Simulation summary

Q: What does DFT-PBEsol give for LaH2F (P6/mmm) (-1% uniaxial strain along [11-20])?
A: The cell volume per atom is 17.0 Å³ per atom.

Task: estimate the MACE-MPA-0 (machine-learned potential) result for Si2CGe (P-4m2) (remark: doubtful: it relaxed to a cell whose proportions differ from the given one's by over 8%).
Answer: cell volume per atom 14.9 Å³ per atom

Task: estimate the optB88-vdW result for MoPtS<sub>4</sub> (P-3m1, #164).
Answer: cell volume per atom 19.1 Å³ per atom

Task: estimate the DFT-PBEsol result for IrCoRu (P3m1, #156) (remark: not the ground state).
Answer: cell volume per atom 12.7 Å³ per atom

Q: What does SevenNet-0+D3(BJ) (machine-learned potential) give for GaBi<sub>5</sub>Se<sub>4</sub>Te<sub>5</sub> (P3m1, #156)?
A: The cell volume per atom is 30.1 Å³ per atom.

Q: What does DFT (LDA) give for NiFeMn (P3m1, #156)?
A: The cell volume per atom is 9.9 Å³ per atom.

Task: estimate the DFT-PBEsol result for FeNiB2 (Pmc21).
Answer: cell volume per atom 7.7 Å³ per atom

Task: estimate the DFT-r2SCAN result for GeSi<sub>2</sub> (P-3m1, #164) (-1% biaxial strain in the (0001) plane).
Answer: cell volume per atom 20.7 Å³ per atom

Task: estimate the MACE-MPA-0 (machine-learned potential) result for ZrTiSi<sub>2</sub>O<sub>8</sub> (I-4m2, #119).
Answer: cell volume per atom 10.7 Å³ per atom

Task: estimate the DFT-PBEsol result for Cr2AlB2 (Cmmm) (-1% biaxial strain in the (100) plane).
Answer: cell volume per atom 9.1 Å³ per atom

Q: What does DFT (LDA) give for AuPdSn2 (P-3m1)?
A: The cell volume per atom is 20.5 Å³ per atom.

Task: estimate the MACE-MPA-0 (machine-learned potential) result for SiO<sub>2</sub> (Pna2<sub>1</sub>, #33).
Answer: cell volume per atom 15.7 Å³ per atom
Experiment gives SiO2 (P3221) a volume of 12.54 Å³/atom (diffraction).

Task: estimate the DFT-PBEsol result for CoNi2Si6 (Immm) (+0.75% biaxial strain in the (001) plane).
Answer: cell volume per atom 12.8 Å³ per atom

Task: estimate the DFT-PBE result for Al<sub>5</sub>NbTi<sub>2</sub> (Pmm2, #25).
Answer: cell volume per atom 16.2 Å³ per atom

Q: What does DFT-PBEsol give for Ba<sub>3</sub>B<sub>6</sub>Ge<sub>2</sub>O<sub>16</sub> (P-1, #2) (+1% biaxial strain in the (001) plane)?
A: The cell volume per atom is 12.0 Å³ per atom.
When unstrained Ba3B6Ge2O16 (P-1) is measured, the volume is 11.74 Å³/atom (293 K, diffraction).

Q: What does DFT-PBE give for MnFe2Co (R-3m) (+1% uniaxial strain along [11-20]) (remark: doubtful)?
A: The cell volume per atom is 11.0 Å³ per atom.